Simulation summary

DFT (r2SCAN) predicts that Ca4 Ga1 Sn1 in P4/mmm (remark: doubtful) has an electron-phonon resistivity at 300 K of 91 μΩ·cm. DFT-PBEsol predicts that Al1 W3 Zr2 in R$\bar{3}$m has an electron-phonon resistivity at 300 K of 27 μΩ·cm. DFT-PBEsol gives Cu1 Ni2 Zn5 in I4/mmm an electron-phonon resistivity at 300 K of 7 μΩ·cm. DFT-PBEsol predicts that Al2 Sc1 Si1 in I$\bar{4}$m2 has an electron-phonon resistivity at 300 K of 13 μΩ·cm. DFT-PBEsol gives In2 Mg3 Pd4 in P$\bar{3}$m1 an electron-phonon resistivity at 300 K of 11 μΩ·cm. DFT-PBEsol gives Ca1 Ga2 Zn1 in R$\bar{3}$m an electron-phonon resistivity at 300 K of 19 μΩ·cm. DFT-PBEsol gives Ga3 Ge2 Ru1 Sc3 in P$\bar{6}$2m an electron-phonon resistivity at 300 K of 48 μΩ·cm. DFT (r2SCAN) predicts that C1 N1 Nb1 W1 in Pmma has an electron-phonon resistivity at 300 K of 17 μΩ·cm. DFT (r2SCAN) gives Ir1 Mo1 Ta1 V1 in F$\bar{4}$3m an electron-phonon resistivity at 300 K of 50 μΩ·cm. DFT-PBEsol gives CaF2-type CoSi$_{2}$ (biaxially strained by -1% in the (001) plane) an electron-phonon resistivity at 300 K of 9 μΩ·cm. Measurements on unstrained CoSi2 (Fm-3m) find a resistivity of 15 μΩ cm (single crystal, 298 K, high residual resistivity from defects). DFT-PBEsol gives Ag2 In1 in R3m an electron-phonon resistivity at 300 K of 7 μΩ·cm. DFT-PBEsol gives A15 Nb$_{3}$Sb (biaxially strained by -1.2% in the (110) plane) an electron-phonon resistivity at 300 K of 54 μΩ·cm. In experiments on unstrained Nb3Sb (Pm-3n), the resistivity is 72 μΩ cm (single crystal, 300 K, four-probe ac). DFT-PBEsol gives Ca1 P1 Ru2 Si1 in I4mm an electron-phonon resistivity at 300 K of 25 μΩ·cm. DFT (r2SCAN) predicts that Ir2 Pt1 Zn4 in Cmmm has an electron-phonon resistivity at 300 K of 13 μΩ·cm. DFT (r2SCAN) predicts that Ta3Nb2CN4 in P3m1 has an electron-phonon resistivity at 300 K of 25 μΩ·cm. DFT (r2SCAN) gives C1 La1 Si2 W2 in P4/mmm an electron-phonon resistivity at 300 K of 38 μΩ·cm. DFT-PBEsol predicts that Pt2 Sn1 in I4/mmm has an electron-phonon resistivity at 300 K of 5 μΩ·cm. DFT (r2SCAN) predicts that Al4 Ca1 Ir1 Si2 in P4/mmm has an electron-phonon resistivity at 300 K of 29 μΩ·cm. DFT-PBEsol predicts that Sc2PtPd in Fm-3m has an electron-phonon resistivity at 300 K of 16 μΩ·cm. DFT-PBEsol gives Si2 Zr1 in P6$_{2}$22 an electron-phonon resistivity at 300 K of 26 μΩ·cm. Experiment gives Si2 Zr1 (phase not stated) a resistivity of 35 μΩ cm (single crystal, high-purity bulk). DFT-PBEsol predicts that N1 Pd1 Zr2 in R3m has an electron-phonon resistivity at 300 K of 47 μΩ·cm. DFT (r2SCAN) predicts that Al1 C1 Ta1 Ti1 in P6$_{3}$mc has an electron-phonon resistivity at 300 K of 16 μΩ·cm. DFT (r2SCAN) gives fcc Ir in Fm-3m an electron-phonon resistivity at 300 K of 5 μΩ·cm. In the lab, it shows a resistivity of 4.71 μΩ cm (wrought metal). DFT (r2SCAN) predicts that Ag2 Al1 Li1 in Fm$\bar{3}$m has an electron-phonon resistivity at 300 K of 5 μΩ·cm. DFT-PBEsol predicts that Ni3 Ru1 Si8 in Pm$\bar{3}$m (+2.4% biaxial strain in (001), no Poisson relaxation) has an electron-phonon resistivity at 300 K of 15 μΩ·cm. DFT-PBEsol predicts that Au2 Ge2 Sr1 in I4/mmm has an electron-phonon resistivity at 300 K of 22 μΩ·cm. DFT-PBEsol predicts that Ag1 Al7 Ca2 in P4mm has an electron-phonon resistivity at 300 K of 13 μΩ·cm. DFT (r2SCAN) gives CaF2-type NiSi$_{2}$ (uniaxial strain ε = +2% along [110]) an electron-phonon resistivity at 300 K of 12 μΩ·cm. In the lab, unstrained NiSi2 (Fm-3m) shows a resistivity of 50 μΩ cm (approximate). DFT-PBEsol gives Mo1 V1 Zr1 in Imma an electron-phonon resistivity at 300 K of 32 μΩ·cm. DFT-PBEsol gives Ge1 Ir1 Sr2 in R3m (same cell size and shape as Sr$_{2}$NiGe) an electron-phonon resistivity at 300 K of 45 μΩ·cm. DFT (r2SCAN) predicts that P1 Sb1 Zr2 in P6$_{3}$/mmc has an electron-phonon resistivity at 300 K of 31 μΩ·cm. DFT (r2SCAN) predicts that MgZr in P4/nmm has an electron-phonon resistivity at 300 K of 20 μΩ·cm.